Computed values

HSE gives PaLiO₃ (space group C222₁, No. 20) a calculated electronic band gap of 3.7 eV. r²SCAN+rVV10 gives CdHgMg₂Se₄ (space group I4̄2m, No. 121) a calculated electronic band gap of 1.5 eV. r²SCAN predicts that Ag₂PO₃F (space group C2/c, No. 15) has a calculated electronic band gap of 1.4 eV. r²SCAN+rVV10 predicts that Ba3SnSi3Se (space group Pnma) has a calculated electronic band gap of 1.2 eV. HSE gives double perovskite Ba2MgWO6 (space group Fm-3m) a calculated electronic band gap of 4.3 eV. HSE gives CaF₂ (space group Fm3̄m, No. 225) a calculated electronic band gap of 9.5 eV. In experiments on it, the band gap is 12.0 eV (approximate value). HSE gives CaSr₂O₃ (space group P3̄m1, No. 164) a calculated electronic band gap of 4.9 eV. r²SCAN gives Ag2ZnCl4 (space group Fd-3m) a calculated electronic band gap of 2.5 eV. HSE gives FeSi₆P₄ (space group P1, No. 1) a calculated electronic band gap of 1.4 eV. HSE06+D3 gives BeS (space group R3m, No. 160) a calculated electronic band gap of 4.4 eV. In the lab, BeS (F-43m) shows a band gap of 5.5 eV. HSE gives CuPt-ordered Ga₂AsP a calculated electronic band gap of 1.8 eV. Experiment gives Ga2AsP (alloy, F-43m) a band gap of 2.0 eV (300 K). HSE predicts that Sn₄Cr₃Sb₃O₂₀ (space group Cmm2, No. 35) has a calculated electronic band gap of 3.2 eV.